## rhombohedral Hg7S2Se2Te3 in No. 160
PET-OMat-S+D3(BJ) (machine-learned potential) results
Voigt–Reuss–Hill shear modulus: 12.52 GPa
isotropic Young's modulus in the Voigt–Reuss–Hill (VRH) scheme: 34.31 GPa
elastic constant C11: 64.82 GPa
elastic constant C12: 33.32 GPa
elastic constant C13: 32.17 GPa
elastic constant C33: 72.65 GPa

## tetragonal LaEuNi2O6 in No. 123
MACE-MPA-0 (machine-learned potential) results
Voigt–Reuss–Hill shear modulus: 89.65 GPa
isotropic Young's modulus in the Voigt–Reuss–Hill (VRH) scheme: 226.2 GPa
elastic constant C11: 276.1 GPa
elastic constant C12: 99.41 GPa
elastic constant C13: 101.5 GPa
elastic constant C33: 268.2 GPa

## trigonal Co2NiAg3 in No. 156
MACE-MPA-0 (machine-learned potential) results
Voigt–Reuss–Hill shear modulus: 41.94 GPa
isotropic Young's modulus in the Voigt–Reuss–Hill (VRH) scheme: 113.0 GPa
elastic constant C11: 207.3 GPa
elastic constant C12: 120.4 GPa
elastic constant C13: 66.95 GPa
elastic constant C33: 195.5 GPa

## CaB6 in Pm-3m
DFT-PBEsol results
Voigt–Reuss–Hill shear modulus: 83.93 GPa
isotropic Young's modulus in the Voigt–Reuss–Hill (VRH) scheme: 212.8 GPa
elastic constant C11: 440.4 GPa
elastic constant C12: 8.66 GPa
elastic constant C44: 39.05 GPa
VRH Poisson's ratio: 0.268
experimental value: Young's modulus = 452 GPa (CaB6 type)

## tetragonal Zn4O3Se in No. 121, fixed Zn4O3S cell
MACE-MPA-0 (machine-learned potential) results
Voigt–Reuss–Hill shear modulus: 31.12 GPa
isotropic Young's modulus in the Voigt–Reuss–Hill (VRH) scheme: 86.37 GPa
elastic constant C11: 156.4 GPa
elastic constant C12: 119.9 GPa
elastic constant C13: 116.0 GPa
elastic constant C33: 140.3 GPa

## orthorhombic AgCuIn2S4 in No. 40
MACE-MPA-0 (machine-learned potential) results
Voigt–Reuss–Hill shear modulus: 17.54 GPa
isotropic Young's modulus in the Voigt–Reuss–Hill (VRH) scheme: 47.33 GPa
ω_max(Γ) of the simulation cell: 321.4 cm-1
relative energy vs. I-42m ordering: 28.00 meV atom⁻¹
VRH Poisson's ratio: 0.349
isotropic aggregate V_P: 4.024 km/s

## tetragonal Ca4PS2Cl in No. 139
PET-OMAD-S (machine-learned potential) results
Voigt–Reuss–Hill shear modulus: 35.37 GPa
isotropic Young's modulus in the Voigt–Reuss–Hill (VRH) scheme: 86.62 GPa
elastic constant C11: 127.4 GPa
elastic constant C12: 19.88 GPa
elastic constant C13: 20.29 GPa
elastic constant C33: 98.64 GPa

## cubic TiRhCoZn in No. 216
SevenNet-0 (machine-learned potential) results
Voigt–Reuss–Hill shear modulus: 31.49 GPa
isotropic Young's modulus in the Voigt–Reuss–Hill (VRH) scheme: 89.10 GPa
elastic constant C11: 192.5 GPa
elastic constant C12: 164.7 GPa
elastic constant C44: 53.98 GPa
VRH Poisson's ratio: 0.415

## tetragonal IrCuZnGa in No. 119
PET-OMat-S (machine-learned potential) results
Voigt–Reuss–Hill shear modulus: 52.75 GPa
isotropic Young's modulus in the Voigt–Reuss–Hill (VRH) scheme: 142.8 GPa
elastic constant C11: 205.0 GPa
elastic constant C12: 136.1 GPa
elastic constant C13: 145.8 GPa
elastic constant C33: 202.7 GPa

## CdPb2SnS4 in C2/m, on the lattice of MgPb2SnS4
DFT-r2SCAN results
Voigt–Reuss–Hill shear modulus: 27.91 GPa
isotropic Young's modulus in the Voigt–Reuss–Hill (VRH) scheme: 73.55 GPa
VRH Poisson's ratio: 0.318
isotropic aggregate V_P: 3.948 km/s
aggregate shear-wave velocity V_S: 2.042 km/s

## triclinic CdAuF5 in No. 2, fixed CaAuF5 cell
SevenNet-0 (machine-learned potential) results
Voigt–Reuss–Hill shear modulus: 10.80 GPa
isotropic Young's modulus in the Voigt–Reuss–Hill (VRH) scheme: 26.55 GPa
VRH Poisson's ratio: 0.229
isotropic aggregate V_P: 2.462 km/s
aggregate shear-wave velocity V_S: 1.459 km/s
Debye temperature derived from elastic moduli: 180.6 K

## AgGa2S3Cl in Cm
DFT-PBEsol results
Voigt–Reuss–Hill shear modulus: 15.54 GPa
isotropic Young's modulus in the Voigt–Reuss–Hill (VRH) scheme: 40.19 GPa
VRH Poisson's ratio: 0.293
isotropic aggregate V_P: 3.693 km/s
aggregate shear-wave velocity V_S: 1.997 km/s

## tetragonal AgMnZnAsTe4 in No. 82
PET-OMat-S (machine-learned potential) results
Voigt–Reuss–Hill shear modulus: 6.67 GPa
isotropic Young's modulus in the Voigt–Reuss–Hill (VRH) scheme: 18.92 GPa
elastic constant C11: 50.62 GPa
elastic constant C12: 33.14 GPa
elastic constant C13: 32.60 GPa
elastic constant C33: 48.75 GPa

## tetragonal TiMnSe8 in No. 89
MACE-MPA-0 (machine-learned potential) results
Voigt–Reuss–Hill shear modulus: 16.49 GPa
isotropic Young's modulus in the Voigt–Reuss–Hill (VRH) scheme: 41.15 GPa
elastic constant C11: 54.78 GPa
elastic constant C12: 20.20 GPa
elastic constant C13: 6.06 GPa
elastic constant C33: 70.78 GPa

## cubic NbN in No. 225
MACE-MPA-0 (machine-learned potential) results
Voigt–Reuss–Hill shear modulus: 63.73 GPa
isotropic Young's modulus in the Voigt–Reuss–Hill (VRH) scheme: 179.8 GPa
elastic constant C11: 635.3 GPa
elastic constant C12: 184.8 GPa
elastic constant C44: 17.09 GPa
VRH Poisson's ratio: 0.410
experimental value: shear modulus = 165 GPa (Voigt average of elastic constants measured by neutron scattering), Young's modulus = 400 GPa (sound velocity), C11 = 608 GPa (295 K, neutron scattering), C12 = 134 GPa (295 K, neutron scattering), C44 = 117 GPa (295 K, neutron scattering), Poisson's ratio = 0.26 (sound velocity)

## Sc5P4Se in Immm
SevenNet-l3i5 (machine-learned potential) results
Voigt–Reuss–Hill shear modulus: 40.13 GPa
isotropic Young's modulus in the Voigt–Reuss–Hill (VRH) scheme: 105.9 GPa
VRH Poisson's ratio: 0.320
isotropic aggregate V_P: 6.398 km/s
aggregate shear-wave velocity V_S: 3.291 km/s
Debye temperature derived from elastic moduli: 410.0 K

## InAl3As2Sb2 in P3m1
PET-MAD-S 1.6 (machine-learned potential) results
Voigt–Reuss–Hill shear modulus: 29.15 GPa
isotropic Young's modulus in the Voigt–Reuss–Hill (VRH) scheme: 74.72 GPa
elastic constant C11: 95.58 GPa
elastic constant C12: 39.48 GPa
elastic constant C13: 30.66 GPa
elastic constant C33: 122.0 GPa

## orthorhombic Ba2Ti2O5 in No. 47
MACE-MPA-0 (machine-learned potential) results
Voigt–Reuss–Hill shear modulus: 76.72 GPa
isotropic Young's modulus in the Voigt–Reuss–Hill (VRH) scheme: 191.9 GPa
VRH Poisson's ratio: 0.251
isotropic aggregate V_P: 6.403 km/s
aggregate shear-wave velocity V_S: 3.694 km/s
Debye temperature derived from elastic moduli: 497.6 K

## W4VB6 in Cmmm
PET-MAD-S 1.6 (machine-learned potential) results
Voigt–Reuss–Hill shear modulus: 181.6 GPa
isotropic Young's modulus in the Voigt–Reuss–Hill (VRH) scheme: 443.4 GPa
VRH Poisson's ratio: 0.220
isotropic aggregate V_P: 6.173 km/s
aggregate shear-wave velocity V_S: 3.696 km/s
Debye temperature derived from elastic moduli: 571.6 K

## trigonal SrZrTeO6 in No. 149
MACE-MPA-0 (machine-learned potential) results
Voigt–Reuss–Hill shear modulus: 40.02 GPa
isotropic Young's modulus in the Voigt–Reuss–Hill (VRH) scheme: 103.5 GPa
elastic constant C11: 185.7 GPa
elastic constant C12: 91.83 GPa
elastic constant C13: 42.51 GPa
elastic constant C33: 94.02 GPa

## tetragonal LiLa2AuO2Te2 in No. 115
MACE-MPA-0+D3(BJ) (machine-learned potential) results
Voigt–Reuss–Hill shear modulus: 25.71 GPa
isotropic Young's modulus in the Voigt–Reuss–Hill (VRH) scheme: 68.50 GPa
elastic constant C11: 126.7 GPa
elastic constant C12: 50.16 GPa
elastic constant C13: 50.49 GPa
elastic constant C33: 76.73 GPa

## chalcopyrite CuGaS2 in No. 122
PET-MAD-S 1.6+D3(BJ) (machine-learned potential) results
Voigt–Reuss–Hill shear modulus: 32.95 GPa
isotropic Young's modulus in the Voigt–Reuss–Hill (VRH) scheme: 87.23 GPa
elastic constant C11: 108.1 GPa
elastic constant C12: 68.95 GPa
elastic constant C13: 70.00 GPa
elastic constant C33: 108.1 GPa

## cubic Hf6WSi in No. 200
PET-OMAD-S (machine-learned potential) results
Voigt–Reuss–Hill shear modulus: 45.10 GPa
isotropic Young's modulus in the Voigt–Reuss–Hill (VRH) scheme: 120.2 GPa
elastic constant C11: 190.4 GPa
elastic constant C12: 85.01 GPa
elastic constant C44: 40.66 GPa
VRH Poisson's ratio: 0.333

## trigonal Sr3Ta2TiO9 in No. 164
MACE-MPA-0 (machine-learned potential) results
Voigt–Reuss–Hill shear modulus: 82.29 GPa
isotropic Young's modulus in the Voigt–Reuss–Hill (VRH) scheme: 212.9 GPa
elastic constant C11: 275.1 GPa
elastic constant C12: 111.7 GPa
elastic constant C13: 128.3 GPa
elastic constant C33: 262.0 GPa

## tetragonal V2Fe in No. 139, fixed V2Ru cell
PET-OMat-S (machine-learned potential) results
Voigt–Reuss–Hill shear modulus: 61.08 GPa
isotropic Young's modulus in the Voigt–Reuss–Hill (VRH) scheme: 164.2 GPa
elastic constant C11: 258.4 GPa
elastic constant C12: 155.7 GPa
elastic constant C13: 120.3 GPa
elastic constant C33: 270.8 GPa

## Ca2Pt6Si in C2/m
PET-OMat-S (machine-learned potential) results
Voigt–Reuss–Hill shear modulus: 45.53 GPa
isotropic Young's modulus in the Voigt–Reuss–Hill (VRH) scheme: 123.3 GPa
VRH Poisson's ratio: 0.353
isotropic aggregate V_P: 3.919 km/s
aggregate shear-wave velocity V_S: 1.865 km/s
Debye temperature derived from elastic moduli: 238.2 K

## orthorhombic Rh3Co13 in No. 35
SevenNet-0 (machine-learned potential) results
Voigt–Reuss–Hill shear modulus: 59.87 GPa
isotropic Young's modulus in the Voigt–Reuss–Hill (VRH) scheme: 164.1 GPa
VRH Poisson's ratio: 0.371
isotropic aggregate V_P: 5.456 km/s
aggregate shear-wave velocity V_S: 2.473 km/s
Debye temperature derived from elastic moduli: 368.9 K

## tetragonal MgZnSe2 in No. 122
DFT-r2SCAN results
Voigt–Reuss–Hill shear modulus: 22.59 GPa
isotropic Young's modulus in the Voigt–Reuss–Hill (VRH) scheme: 59.87 GPa
elastic constant C11: 75.99 GPa
elastic constant C12: 47.53 GPa
elastic constant C13: 48.26 GPa

## trigonal Zn5Se4Te in No. 156
Stillinger-Weber (force field) results
Voigt–Reuss–Hill shear modulus: 31.45 GPa
isotropic Young's modulus in the Voigt–Reuss–Hill (VRH) scheme: 82.71 GPa
elastic constant C11: 137.1 GPa
elastic constant C12: 62.53 GPa
elastic constant C13: 44.98 GPa
elastic constant C33: 102.9 GPa

## trigonal ThCu2P2 in No. 164
DFT-r2SCAN results
Voigt–Reuss–Hill shear modulus: 34.28 GPa
isotropic Young's modulus in the Voigt–Reuss–Hill (VRH) scheme: 92.66 GPa
elastic constant C33: 222.3 GPa
elastic constant C44: 10.55 GPa
VRH Poisson's ratio: 0.351

## Sr4AuAg3 in Pmm2, on the lattice of Sr4AuZn3
SevenNet-0 (machine-learned potential) results
Voigt–Reuss–Hill shear modulus: 10.23 GPa
isotropic Young's modulus in the Voigt–Reuss–Hill (VRH) scheme: 27.50 GPa
VRH Poisson's ratio: 0.344
isotropic aggregate V_P: 2.740 km/s
aggregate shear-wave velocity V_S: 1.337 km/s
Debye temperature derived from elastic moduli: 141.4 K

## hexagonal ZrMn6GaSi5 in No. 187
SevenNet-l3i5 (machine-learned potential) results
Voigt–Reuss–Hill shear modulus: 98.07 GPa
isotropic Young's modulus in the Voigt–Reuss–Hill (VRH) scheme: 247.3 GPa
elastic constant C11: 289.0 GPa
elastic constant C12: 108.6 GPa
elastic constant C13: 87.18 GPa
elastic constant C33: 423.2 GPa